DFT results

With optB88-vdW, we obtain for a (001)-cut slab of OsSe2 (approx. thickness 9 Å, Te instead of the outermost Se) a conduction band minimum below the vacuum level of 4.55 eV. Calculations on the (11-20) surface of Zn3STe2 (P3m1) (8.3 Å film) with MACE-MPA-0 (machine-learned potential) yield a surface energy γ of 0.15 J/m². With RPBE, we obtain for Tl2Au (No. 140) a near-Fermi-level density of states (DOS, window half-width ≈ 0.4 eV) of 0.431 states/eV per atom. Calculations on a neutral W vacancy in WO3 (P4/mmm) (under -0.5% of biaxial strain in the (001) plane, 32-atom cell) with DFT-PBEsol (remark: doubtful) yield a total spin magnetic moment of the cell of 0.118 μ_B and a largest on-site spin moment of 0.191 μ_B. With HSE06@PBE, we obtain for a free-standing 2D crystal of epsilon-InSe (N = 3 layers) a conduction band minimum below the vacuum level of 4.50 eV. When InSe (layered, R3m) is measured, the electron affinity is 4.45 eV (few layers). With optB88-vdW, we obtain for a neutral Se_Pd center in orthorhombic PdSe2 (simulation box of 24 atoms) a near-Fermi-level density of states (DOS, window half-width ≈ 0.4 eV) of 0.554 states/eV per atom. With PBE+D3(BJ), we obtain for the (001) surface of KO4Cl (Pnma) (7.3 Å film) a calculated VBM–CBM gap of 5.64 eV. Measurements on bulk KO4Cl (Pnma) find a band gap of 6.0 eV (approximate value). Calculations on the (110) face of YSc2N3 (No. 139) (film thickness 6.9 Å) with DFT-PBE (remark: doubtful: it includes the strain energy of another functional's geometry) yield a surface energy γ of 1.02 J/m².